First-principles data

When Al$_{2}$Ga$_{2}$In$_{3}$P$_{7}$ [No. 160] (+2.4% biaxial strain in the (10-10) plane) is calculated with PBE, the mean electron mass is 0.11 electron masses. We ran LDA on CuO$_{2}$Zn [No. 187] and found that its density of states within about 0.2 eV of the Fermi level is 0.522 states/eV per atom and its mean Fermi velocity is 2.929 10⁵ m/s. When InBN2 [R-3m] is calculated with PW91, the volume is 9.1 Å³ per atom. When Ga$_{2}$O$_{5}$Ti [No. 15] is calculated with PBE, the shortest distance from O to its first shell of neighbours is 1.882 Å and the longest distance from O to its first shell of neighbours is 2.111 Å. When NiTe [No. 194] (on the lattice of CrTe) is calculated with PBE, the mean distance to the nearest neighbour is 2.859 Å and the mean distance from the Ni site to its 8 nearest neighbours is 2.932 Å. We ran PBEsol on Ta3Mo5 [Pmmm] and found that its volume is 16.0 Å³ per atom. Experiment gives Al2Cu (I4/mcm) a Poisson's ratio of 0.34 and a Debye temperature of 402 K (single crystal, from elastic constants, pulse-echo-overlap elastic constants at 4.2 K). When fluorite-type Al$_{2}$Cu is calculated with PBEsol, the elastic constant C44 is 65.60 GPa, the Poisson's ratio (Hill average) is 0.257, the longitudinal speed of sound in a polycrystal is 6.604 km/s, the transverse speed of sound in a polycrystal is 3.775 km/s and the elastic Debye temperature is 499.0 K. We ran PBEsol on ordered Ba$_{0.5}$Sr$_{0.5}$ZrO$_{3}$ [No. 38] (+1% biaxial strain in the (001) plane) and found that its volume is 14.6 Å³ per atom. We ran HSE06 on ordered Sc$_{0.25}$Al$_{0.25}$In$_{0.5}$N [No. 10] (+2% biaxial strain in the (001) plane) (remark: doubtful: it includes the strain energy of another functional's geometry) and found that its energy relative to the unstrained cell is 25.68 meV/atom. When AlIn$_{5}$P$_{6}$ [No. 115] (-1.2% uniaxial strain along [001]) is calculated with GFN1-xTB (tight binding), the volume is 25.5 Å³ per atom. When CoFeGeV [No. 216] (-0.75% uniaxial strain along [111]) is calculated with PBE, the density of states within about 0.2 eV of the Fermi level is 0.501 states/eV per atom, the mean Fermi velocity is 1.930 10⁵ m/s, the spin polarisation near the Fermi level is 83.34 %, the largest spin moment on one atom is 1.078 μB, the energy relative to the unstrained cell is 0.662 meV/atom and the uniaxial stress, positive in tension is -2.179 GPa. When Bi2Se3 [R-3m] is calculated with r2SCAN, the density of states within about 0.2 eV of the Fermi level is 0.193 states/eV per atom. When ordered CaMg$_{1.75}$Zn$_{0.25}$ [No. 38] is calculated with PBEsol, the longest distance from Zn to its first shell of neighbours is 3.557 Å. When AlN$_{2}$Y [No. 166] is calculated with MACE-MPA-0 (machine-learned potential), the elastic constant C44 is 102.0 GPa, the Poisson's ratio (Hill average) is 0.290, the longitudinal speed of sound in a polycrystal is 7.692 km/s, the transverse speed of sound in a polycrystal is 4.185 km/s and the elastic Debye temperature is 616.2 K. We ran PBEsol on Sr2ZrSnO6 [P4/mmm] (on the lattice of Sr2RuSnO6) and found that its calculated band gap is 3.48 eV. When ordered In$_{0.5}$Al$_{0.5}$Sb [No. 8] (-0.5% biaxial strain in the (100) plane) is calculated with PBE, the lattice constant a is 6.442 Å, the lattice constant b is 5.717 Å, the lattice constant c is 6.374 Å, the density is 6.189 g/cm³, the mean distance to the nearest neighbour is 2.853 Å and the shortest distance from In to its first shell of neighbours is 2.961 Å.